elemental silver in #225, +2% [110] uniaxial strain / HSE / calculated VBM–CBM gap 0.0 eV [measured: unstrained Ag (Fm-3m): band gap 0 eV (a metal, no gap)]
Ta3ZrTi2N6 in P4/mmm / PBEsol+DMFT / calculated VBM–CBM gap 0.0 eV